DFT results

## ordered Al₀.₅Ga₀.₅N in Pmn2₁, orthorhombic
DFT (PBEsol) results
shear modulus (VRH average): 113.5 GPa
Young's modulus (Voigt–Reuss–Hill average): 285.4 GPa
VRH Poisson's ratio: 0.257
Vickers hardness predicted by an empirical model: 17.14 GPa
longitudinal acoustic velocity (polycrystalline average): 8.554 km/s

## CoCN₂ in P6₃/mmc, hexagonal, -3% (0001) biaxial strain
HSE06 hybrid DFT results
minimum optical phonon frequency ω_min at the Γ point (imaginary modes negative): 84.00 cm-1

## In₂GaAlP₄ in Cm, monoclinic, -3.6% (100) biaxial strain
PET-OMat-S (machine-learned potential) results
strain-induced change in total energy: 30.00 meV atom⁻¹
average in-plane stress (σxx + σyy)/2 (tensile > 0): -5.918 GPa

## Nb₂C in P-3m1, trigonal
DFT (PBEsol) results
ΔEf: -0.55 eV per atom
experimental value: Nb2C (phase not stated): formation enthalpy -195 kJ/mol, or -0.6737 eV/atom (298 K)

## Sr₂PtZnN in P4/mmm, tetragonal
DFT (PBEsol) results
N(E) within ~0.4 eV of EF: 0.597 states/eV per atom
max. Γ phonon freq. (computed cell): 911.8 cm-1

## SbTeS in C2/m, monoclinic
PET-OMAD-S (machine-learned potential) results
remark: doubtful: it relaxed to a cell whose proportions differ from the given one's by over 8%
minimum optical phonon frequency ω_min at the Γ point (imaginary modes negative): 48.00 cm-1

## V₂MoS₅Te in P3m1, trigonal
SOGGA results
N(E) within ~0.2 eV of EF: 0.466 states/eV per atom
spin polarization P close to the Fermi level: -38.45 %
largest local magnetic moment (spin contribution): 0.690 μ_B

## AlSCl in P3m1, trigonal, +0.5% strain applied along the [1-100] axis
r2SCAN+D3(BJ) results
strain-induced change in total energy: 0.155 meV atom⁻¹
σ (uniaxial, tension positive): 0.428 GPa

## Ca₂PdAu in Fm-3m, cubic, -1% (110) biaxial strain
SOGGA results
remark: without LO-TO splitting
highest phonon wavenumber at q = 0 (without LO–TO splitting): 225 cm-1

## ScTaIr2 in Cmmm
r2SCAN meta-GGA results
calculated bandgap: 0.00 eV

## Mg₃TiPd₄ in P4/mmm, tetragonal
PET-OMat-S (machine-learned potential) results
bulk modulus B: 96 GPa

## wurtzite ZnTe in P63mc, +2.4% biaxial strain in the (0001) plane
Stillinger-Weber (force field) results
strain-induced change in total energy: 9.261 meV atom⁻¹
average in-plane stress (σxx + σyy)/2 (tensile > 0): 2.222 GPa

## HgZn2Te3 in Imm2
CAM-B3LYP results
calculated direct gap Eg,dir: 3.615 eV

## Mg3Co2Ga in P4/mmm
r2SCAN meta-GGA results
remark: doubtful: it relaxed to a cell whose proportions differ from the given one's by over 8%; without LO-TO splitting
highest phonon wavenumber at q = 0 (without LO–TO splitting): 271 cm-1

## Ba2Mg3Al in R-3m
HSE06 hybrid DFT results
minimum optical phonon frequency ω_min at the Γ point (imaginary modes negative): 81.12 cm-1

## black P, under uniaxial strain of -2.25% in the [100] direction, other dimensions fixed
HSE06+D3(BJ) results
strain-induced change in total energy: 6.315 meV atom⁻¹
σ (uniaxial, tension positive): -5.241 GPa

## InAl₂N₃ in I-4m2, tetragonal, +1.5% strain applied along the [110] axis
r2SCAN meta-GGA results
strain-induced change in total energy: 1.344 meV atom⁻¹
σ (uniaxial, tension positive): 2.537 GPa

## NiGe in P4/nmm, tetragonal, -4.5% (110) biaxial strain
PET-MAD-S 1.6 (machine-learned potential) results
remark: without LO-TO splitting
highest phonon wavenumber at q = 0 (without LO–TO splitting): 382 cm-1

## ZrSe₂Br₂ in C2/m, monoclinic
DFT-LDA results
calculated bandgap: 1.09 eV

## Au5Si in P-62m
SevenNet-l3i5 (machine-learned potential) results
remark: doubtful: it relaxed to a cell whose proportions differ from the given one's by over 8%; without LO-TO splitting
highest phonon wavenumber at q = 0 (without LO–TO splitting): 116 cm-1

## BaMgAg₂V₂O₈ in P-3, trigonal
PET-OMAD-S (machine-learned potential) results
remark: without LO-TO splitting
highest phonon wavenumber at q = 0 (without LO–TO splitting): 857 cm-1

## W₂TaAl₃ in Cmmm, orthorhombic
WC results
N(E) within ~0.2 eV of EF: 0.511 states/eV per atom

## TaNb2C2 in R-3m
BEEF-vdW results
ΔEf: -0.60 eV per atom

## Cr2S3Se in P3m1, at 6 GPa
r2SCAN+D3(BJ) results
remark: doubtful: the gap is so narrow that the bands may be crossed or inverted
calculated direct gap Eg,dir: 0.646 eV

## Be₅Ti in P6/mmm, hexagonal
optPBE-vdW results
bulk modulus B: 124 GPa

## Ba₂SeH₂ in I4/mmm, tetragonal
BEEF-vdW results
me*: 0.50 m_0

## La₄O₄TeS in Cmmm, orthorhombic, (100) in-plane biaxial strain of +1.6%, no out-of-plane cell relaxation
HSE06 hybrid DFT results
calculated bandgap: 3.19 eV

## half-Heusler VCoSn in F-43m
HSE06 hybrid DFT results
me*: 1.28 m_0

## vacancy-ordered double perovskite Cs₂TeBr₆
r2SCAN meta-GGA results
volume: 37.6 Å³/atom
experimental value: volume 35.85 Å³/atom (diffraction)

## Y₂HfN in Immm, orthorhombic
DFT (PBEsol) results
minimum optical phonon frequency ω_min at the Γ point (imaginary modes negative): 119.8 cm-1

## AgF₂H in P6₃/mmc, hexagonal
DFT (PBEsol) results
remark: without LO-TO splitting
highest phonon wavenumber at q = 0 (without LO–TO splitting): 2129 cm-1

## TiSe in P6₃/mmc, hexagonal
DFT (PBEsol) results
volume: 16.5 Å³/atom
experimental value: volume 17.06 Å³/atom (diffraction)